Calculated properties

PBEsol+SOC predicts that PrCuSb2 (space group P4/nmm) has a magnetization M of 0.49 Bohr magnetons per atom. In the lab, it shows a saturation moment per atom of 0.35 μB (layered tetragonal, single crystal, in a saturating field, along c, 3 K, SQUID magnetisation).

HSE predicts that the (110) face of PtCuAl (space group No. 216) (10.2 Å slab) has an E_vac − EF of 4.34 eV.